DFT results

Crystal & Symmetry & Case & Method & Remark & Result & expt. \\
\hline
UTiNb2O10 & Fddd & - & HSE06 & - & high-frequency dielectric constant 4.46; refractive index n 2.11; birefringence 0.128; reflectivity below the band gap 0.128; electronic polarizability volume 24.4 Å³ per formula unit & - \\
Sr2Ag2ZrS5 & C2/m & - & HSE06 + SOC & - & intrinsic carrier density at 600 K 7.5e+14 cm^-3; intrinsic carrier density at 900 K 6.6e+16 cm^-3 & - \\
ZnBe2S3 & Fdd2 & - & r2SCAN & - & maximum Pockels coefficient r_max 0.54 pm/V; max. electro-optic FOM (n³r) 6.28 pm/V; largest n³r divided by the dielectric constant along the field 0.81 pm/V & - \\
CaHfV2O8 & I-4m2 & - & r2SCAN & - & maximum Pockels coefficient r_max 3.98 pm/V; max. electro-optic FOM (n³r) 32.6 pm/V; largest n³r divided by the dielectric constant along the field 2.33 pm/V & - \\
LiBa4CuO4(CO3)2 & I-42m & - & r2SCAN + SOC & The undoped crystal's own electrons and holes change the coefficient by 10 μV/K or more up to 10¹⁸ per cm³ at 900 K, and the second set's often at heavier doping and lower temperature too. Those values hang on the gap, and on giving electrons and holes the same relaxation time. r2SCAN usually makes a gap too narrow. HSE06 gives these bands a gap of 2.69 eV & S_a (undoped, 900 K) -47 μV/K; Seebeck coefficient S_c of the undoped material at 900 K 1208 μV/K & - \\
Ba4SbPO & I4mm & hole-type charge carriers & r2SCAN + SOC & The undoped crystal's own electrons and holes change the coefficient by 10 μV/K or more up to 10¹⁸ per cm³ at 900 K, and the second set's often at heavier doping and lower temperature too. Those values hang on the gap, and on giving electrons and holes the same relaxation time. r2SCAN usually makes a gap too narrow. HSE06 gives these bands a gap of 1.07 eV & peak relaxation-time-normalized power factor at 300 K 3.4 ×10¹⁰ W/(m K² s); peak relaxation-time-normalized power factor at 600 K 11 ×10¹⁰ W/(m K² s); peak relaxation-time-normalized power factor at 900 K 20 ×10¹⁰ W/(m K² s) & - \\
lanthanum orthophosphate & P21/c & - & r2SCAN & - & a-axis CTE at 300 K 9.9 ppm/K; axial thermal expansivity (1/b)(db/dT) at 300 K 6.5 ppm/K; c-axis CTE at 300 K 8.5 ppm/K & linear thermal expansion coefficient = 10 10⁻⁶/K (polycrystal, 293 to 1273 K), linear thermal expansion coefficient = 10.5 10⁻⁶/K (monazite) \\
matlockite-type strontium fluoride chloride & P4/nmm & - & r2SCAN & - & Frohlich constant for electrons 3.55; electron polaron stabilization energy 133 meV; electron polaron effective mass 1.3 mₑ; dimensionless Fröhlich hole–phonon coupling constant 9.52; ⟨ħω_LO⟩ 36 meV & - \\